When AgHg2BS4 (Pmn2_1, no. 31) is calculated with r2SCAN+rVV10, the compression modulus is 71 GPa.
We ran DFT-r2SCAN on DyNbO4 (I4_1/amd, no. 141) and found that its compression modulus is 141 GPa.
When 3R beta-CuSCN (R3m, no. 160) is calculated with r2SCAN+rVV10, the compression modulus is 57 GPa.
We ran DFT-r2SCAN on RhAl2Si2 (C2/m, no. 12) and found that its compression modulus is 135 GPa.
We ran DFT-r2SCAN on Cs3Au7 (Cmmm, no. 65) and found that its compression modulus is 51 GPa.
We ran DFT-r2SCAN on half-Heusler MnPtSn (F-43m) and found that its compression modulus is 115 GPa.
We ran DFT-r2SCAN on NbMo2C2 (R-3m) and found that its compression modulus is 290 GPa.
When RbLiTiF6 (P21/c) is calculated with DFT-r2SCAN, the compression modulus is 26 GPa.
When Sr3Rh2O7 (Ccce) is calculated with DFT-r2SCAN, the compression modulus is 146 GPa.
In experiments on Re2C (P63/mmc), the bulk modulus is 375 GPa (single crystal, single-crystal XRD under compression). When Re2C (P6_3/mmc, no. 194) is calculated with DFT-r2SCAN, the compression modulus is 425 GPa.
We ran DFT-r2SCAN on Dy2MgTiO6 (P2_1/c, no. 14) and found that its compression modulus is 182 GPa.
We ran DFT-r2SCAN on CuMg2GaTe4 (I-42m) and found that its compression modulus is 44 GPa.